[r2SCAN meta-GGA] Ba2Pt10Ag2Hg5 (space group C2): rigidity modulus = 41 GPa, Young's modulus (Y) = 111 GPa
[r2SCAN meta-GGA] KAgF4 (space group I4/mcm): rigidity modulus = 10 GPa, Young's modulus (Y) = 26 GPa
[GGA-PBE] NdNiGa (space group Pnma): rigidity modulus = 20.9 GPa, Young's modulus (Y) = 58 GPa
[GGA-PBE] MgVO3 (space group P-1): rigidity modulus = 78 GPa, Young's modulus (Y) = 201 GPa
[r2SCAN meta-GGA] Cu2HgSiS4 (space group Pmn2_1): rigidity modulus = 30 GPa, Young's modulus (Y) = 81 GPa
[r2SCAN meta-GGA] Na2SnF6 (space group P42/mnm): rigidity modulus = 17.7 GPa, Young's modulus (Y) = 46 GPa
[GGA-PBE] TiIrGa (space group P6_3/mmc): rigidity modulus = 46.6 GPa, Young's modulus (Y) = 129 GPa
[GGA-PBE] Ni2B (space group I4/mcm): rigidity modulus = 101 GPa, Young's modulus (Y) = 268 GPa
[r2SCAN+rVV10] Y3BiO4Br4 (space group P4mm): rigidity modulus = 29 GPa, Young's modulus (Y) = 71 GPa
[r2SCAN meta-GGA] CaNiIr4 (space group P-6m2): rigidity modulus = 86 GPa, Young's modulus (Y) = 227 GPa
[r2SCAN meta-GGA] Be2SiO4 (space group Cmmm): rigidity modulus = 94 GPa, Young's modulus (Y) = 245 GPa [measured: Be2SiO4 (R-3): shear modulus = 98.9 GPa (isotropic average of measured elastic constants)]
[r2SCAN+rVV10] RbCoMn3O8 (space group R3m): rigidity modulus = 33 GPa, Young's modulus (Y) = 84 GPa
[r2SCAN meta-GGA] ZrPdGe (space group P-62m): rigidity modulus = 68.2 GPa, Young's modulus (Y) = 179 GPa
[GGA-PBE] B2 LaMg (space group Pm-3m): rigidity modulus = 21 GPa, Young's modulus (Y) = 53 GPa
[r2SCAN+rVV10] RbCrO2 (space group R-3m): rigidity modulus = 80 GPa, Young's modulus (Y) = 200 GPa
[r2SCAN meta-GGA] HgPd4Te3 (space group Imm2): rigidity modulus = 23 GPa, Young's modulus (Y) = 65 GPa
[r2SCAN meta-GGA] Th2Ti2Sn2O3 (space group I4/mmm): rigidity modulus = 38 GPa, Young's modulus (Y) = 104 GPa
[r2SCAN meta-GGA] ScMnC2 (space group P63/mmc), no spin: rigidity modulus = 136 GPa, Young's modulus (Y) = 339 GPa
[r2SCAN meta-GGA] Li3SbO4 (space group C2/m): rigidity modulus = 76.3 GPa, Young's modulus (Y) = 180 GPa
[r2SCAN meta-GGA] Th3Ir2CuGa3 (space group P-62m): rigidity modulus = 53 GPa, Young's modulus (Y) = 139 GPa
[r2SCAN meta-GGA] Mo4BP3 (space group Cmcm): rigidity modulus = 141 GPa, Young's modulus (Y) = 355 GPa
[r2SCAN meta-GGA] LaNi3Be2 (space group P6/mmm): rigidity modulus = 64 GPa, Young's modulus (Y) = 164 GPa
[GGA-PBE] GdPdZn (space group P-62m): rigidity modulus = 28.3 GPa, Young's modulus (Y) = 76 GPa
[r2SCAN+rVV10] EuHgPb (space group P6_3mc): rigidity modulus = 26.3 GPa, Young's modulus (Y) = 67 GPa
[r2SCAN meta-GGA] Ni9Ga7 (space group Pm-3m): rigidity modulus = 43 GPa, Young's modulus (Y) = 120 GPa
[r2SCAN meta-GGA] TiNbGaC (space group R-3m): rigidity modulus = 90.2 GPa, Young's modulus (Y) = 229 GPa
[r2SCAN+rVV10] BaGa(BO3)F2 (space group P63/m): rigidity modulus = 46 GPa, Young's modulus (Y) = 117 GPa
[r2SCAN meta-GGA] BaIrP (space group P2_13): rigidity modulus = 36 GPa, Young's modulus (Y) = 97 GPa
[r2SCAN meta-GGA] CsFe2As2 (space group I4/mmm): rigidity modulus = 25 GPa, Young's modulus (Y) = 61 GPa
[r2SCAN+rVV10] RbCu2TaTe4 (space group Ama2): rigidity modulus = 9 GPa, Young's modulus (Y) = 25 GPa
[r2SCAN meta-GGA] Li2CaSiO4 (space group I-42m): rigidity modulus = 60.2 GPa, Young's modulus (Y) = 151 GPa
[GGA-PBE] ScZrCo2Ga2 (space group Pmn2_1): rigidity modulus = 46.7 GPa, Young's modulus (Y) = 125 GPa